First-principles data

HSE06 predicts that BaZnTe2O7 (Ama2) (5 GPa) has a calculated minimum vertical band gap of 3.819 eV.
B1WC predicts that Ga5AlP4Sb2 (Pmm2) (+1.5% biaxial strain in the (001) plane, other dimensions held) has a calculated minimum vertical band gap of 1.070 eV.
r²SCAN gives KZrF5 (Immm) a calculated minimum vertical band gap of 6.787 eV.
HSE06 predicts that InS (Pnnm) (-0.5% biaxial strain parallel to (001)) has a calculated minimum vertical band gap of 2.566 eV. In experiments on unstrained InS (orthorhombic, Pnnm), the smallest direct gap is 2.58 eV (single crystal, 10 K, optical absorption).
HSE06 predicts that KSrI3 (Cmcm) (2 GPa) has a calculated minimum vertical band gap of 4.857 eV.
HSE06 predicts that In3GaSbAs3 (Amm2) has a calculated minimum vertical band gap of 0.375 eV.
RS-DDH gives MgZn2O3 (I-4m2) (+2% biaxial strain parallel to (001)) a calculated minimum vertical band gap of 3.700 eV. Measurements on MgZn2O3 (alloy, P63mc) find a band gap of 3.99 eV (film, optical transmission).
HSE06 gives B5PAsSb3 (R3m) (+1.5% biaxial strain parallel to (10-10), zero out-of-plane strain) a calculated minimum vertical band gap of 1.644 eV, a total energy per atom referenced to zero strain of 7.016 meV/atom and an average in-plane stress (tensile positive) of 4.607 GPa.
r2SCAN+D3(BJ) predicts that AlSBr (P3m1) has a calculated minimum vertical band gap of 4.332 eV.
MS-PBEl gives BaMgSi (Pnma) a calculated minimum vertical band gap of 0.259 eV.
evGW0@r2SCAN predicts that NaLiCdO2 (C2/m) (+2.25% biaxial strain parallel to (001), zero out-of-plane strain) has a calculated minimum vertical band gap of 2.655 eV.
GGA-PBEsol predicts that ZrSi4C5 (I-4) has a calculated minimum vertical band gap of 1.928 eV.
HSE06 predicts that Mg3Zn3SeTe5 (P3m1) has a calculated minimum vertical band gap of 1.603 eV.
r2SCAN+D3(BJ) predicts that ZrSn2S4Se2 (P3m1) (2 GPa) has a calculated minimum vertical band gap of 1.464 eV.
HISS predicts that ZrRuCoAl (F-43m) has a calculated minimum vertical band gap of 1.005 eV.
HISS gives Be2SnGeP2As2 (C2) a calculated minimum vertical band gap of 1.883 eV.
r²SCAN gives RbMgBi (P4/nmm) a calculated minimum vertical band gap of 0.895 eV.
GGA-PBEsol predicts that NaAg4Br5 (I4/mmm) (at the lattice parameters of NaAg4Cl5) has a calculated minimum vertical band gap of 2.498 eV.
optB88-vdW gives Ge2P2Te5 (P-3m1) (at the lattice parameters of Ge2As2Te5) a calculated minimum vertical band gap of 0.344 eV.
HSE12s gives NaLiBe2P2 (P-3m1) a calculated minimum vertical band gap of 2.687 eV.
HSE12 predicts that AlPbO3 (P-31m) (+0.5% uniaxial strain along [11-20]) has a calculated minimum vertical band gap of 1.799 eV.
HSE06 predicts that Zn3WN4 (I-42m) (-2% biaxial strain parallel to (100)) has a calculated minimum vertical band gap of 3.443 eV.
HSE06 gives rhombohedral double perovskite Ba2BiSbO6 (+2% biaxial strain parallel to (0001), zero out-of-plane strain) a calculated minimum vertical band gap of 3.814 eV.
HSE06 predicts that CdZn3S4 (R3m) (at 0.5 GPa) has a calculated minimum vertical band gap of 2.683 eV. When Cd0.25Zn0.75S (alloy, P63mc) is measured, the band gap is 3.2 eV (film, optical absorption).
mTASK gives AuCuAl2Se4 (I-4) (shear strain of +1.12% between the [100] and [001] directions) a calculated minimum vertical band gap of 1.837 eV.
HSE12s gives InGaAl2P4 (R3m) a calculated minimum vertical band gap of 2.252 eV.
r2SCAN+D4 predicts that Ga2STe2 (Imm2) (4 GPa) has a calculated minimum vertical band gap of 1.651 eV.
HSE06 predicts that Ge5SSe3Te (R3m) (6 GPa) has a calculated minimum vertical band gap of 0.366 eV.
BEEF-vdW gives MgCd2AsClI2 (Pm) a calculated minimum vertical band gap of 0.981 eV.
HSE06 predicts that K3ClBr2 (P-3m1) has a calculated minimum vertical band gap of 5.709 eV.
evGW0@r2SCAN predicts that Ag2CdSnSTe3 (Cm) (-1% uniaxial strain along [010]) has a calculated minimum vertical band gap of 0.510 eV.
HSE06 predicts that Rb2Li2ThO4 (C2/m) (+0.75% biaxial strain parallel to (010)) has a calculated minimum vertical band gap of 5.104 eV.